Simulation summary

Q: What does HSE06 hybrid DFT give for rutile MoO2 (+1.2% [110]/[001] shear strain)?
A: The calculated band gap Eg is 0.00 eV.

Task: estimate the SG4 result for orthorhombic Ag3O4V [Imm2].
Answer: V/N 14.2 Å^3/atom
When Ag3O4V (C2/c) is measured, the volume is 14.58 Å³/atom (100 K, diffraction).

Task: estimate the r2SCAN meta-GGA result for HfAgZn2 [Immm].
Answer: calculated band gap Eg 0.00 eV

Task: estimate the SCAN result for fluorite-type CoSi2.
Answer: calculated band gap Eg 0.00 eV

Q: What does DFT (PBEsol) give for orthorhombic Al3Ni5 [Cmmm]?
A: The V/N is 11.3 Å^3/atom.

Q: What does DFT (PBEsol) give for tetragonal AlAu4 [I4/m]?
A: The V/N is 16.5 Å^3/atom.
As measured, AlAu4 (P213) has a volume of 16.59 Å³/atom (diffraction).

Q: What does WC give for tetragonal Ge2PdSrZn [I-4m2]?
A: The density of states within about 0.2 eV of the Fermi energy is 0.328 states/eV per atom.

Task: estimate the HISS result for hexagonal Cu5Si [P-62m].
Answer: calculated band gap Eg 0.00 eV

Q: What does SevenNet-0 (machine-learned potential) give for monoclinic Ag3As2O8Sc [C2/m] (at a pressure of 6 GPa)?
A: The V/N is 13.1 Å^3/atom.

Q: What does MS2 give for B1 CZr ((110) in-plane biaxial strain of +1.5%)?
A: The density of states within about 0.2 eV of the Fermi energy is 0.142 states/eV per atom, the strain energy is 9.005 meV atom⁻¹ and the half-trace of the in-plane stress tensor (compression negative) is 7.349 GPa.

Task: estimate the DFT (PBEsol) result for tetragonal AlAsRu [P4/nmm].
Answer: C33 311.0 GPa, C44 42.22 GPa, ħω_p (directional average) 2.839 eV, ħω_p,ab 2.361 eV, bare c-axis plasma frequency ωp,c 3.611 eV and direction-averaged ρλ 34.25 10⁻¹⁶ Ω m²

Q: What does DFT (PBEsol) give for trigonal CaCu2Pb2Sc [P-3m1] ((0001) in-plane biaxial strain of +1.5%) (remark: doubtful)?
A: The strain energy is 2.868 meV atom⁻¹.

Q: What does HISS give for orthorhombic AsSb2Sc4Te [Cmmm] (remark: without LO-TO splitting)?
A: The ω_max(Γ) is 269 cm-1.

Task: estimate the r2SCAN meta-GGA result for monoclinic AgAu2In2Ni [C2].
Answer: density of states within about 0.2 eV of the Fermi energy 0.402 states/eV per atom

Task: estimate the TASK result for monoclinic BaRb2Se4Th [P2/m].
Answer: calculated direct gap Eg,dir 3.384 eV

Q: What does DFT (PBEsol) give for trigonal Ag2SrTe2 [P-3m1]?
A: The calculated band gap Eg is 0.82 eV.